Simulation summary

- BaSr$_3$O$_4$ (Pm-3m, cubic), at 2 GPa: LDA calculated minimum direct band gap 2.276 eV
- C54 TiGe$_2$ (Fddd, orthorhombic), ε$_{biax}$ = +1% in the (100) plane: r²SCAN density of electronic states g(E) within roughly 0.2 eV on either side of the Fermi level 0.350 states/eV per atom, elastic strain energy 3.055 meV atom⁻¹, mean in-plane stress σ$_∥$ (positive = tensile) 2.874 GPa
- Cd$_5$ZnS$_5$Se (P3m1, trigonal): r²SCAN conduction-band effective mass 0.15 m_e
- wurtzite ZnS: PET-OMat-S (machine-learned potential) cell volume per atom 20.2 Å³ per atom; vs measured: volume = 19.81 Å³/atom (diffraction)
- Ge5C3 (Cm): r²SCAN cell volume per atom 14.4 Å³ per atom
- CdHg2ZnTe2S2 (Cm): HSE06 hole eff. mass (directional harmonic avg.) 0.179 m_e, excess enthalpy over a mechanical mixture of Cm CdHg$_2$ZnTe$_4$ and Cm CdHg$_2$ZnS$_4$ 52.63 meV atom⁻¹
- Ta$_2$Al (Fmmm, orthorhombic), with the lattice vectors of Mo$_2$Al: PBEsol density of electronic states g(E) within roughly 0.2 eV on either side of the Fermi level 0.750 states/eV per atom, avg. Fermi velocity v$_F$ 4.714 10⁵ m/s, isotropically averaged Drude plasma energy 6.074 eV, orientation-averaged ρλ product 7.890 10⁻¹⁶ Ω m²
- Cs$_6$OTe$_2$ (P-3m1, trigonal): MACE-MPA-0 (machine-learned potential) cell volume per atom 44.4 Å³ per atom
- CoCrF$_6$ (R-3, rhombohedral): PBEsol (remark: not the ground state) K$_0$ 30 GPa
- InGa$_3$P$_3$Sb (Pm, monoclinic): HSE06 formation enthalpy -0.32 eV atom⁻¹
- Ca$_2$P (Pnnm, orthorhombic), with the lattice vectors of Sr$_2$P: GAM density of electronic states g(E) within roughly 0.2 eV on either side of the Fermi level 0.889 states/eV per atom
- SrPbF$_6$ (R-3m, rhombohedral): RS-DDH calculated minimum direct band gap 7.520 eV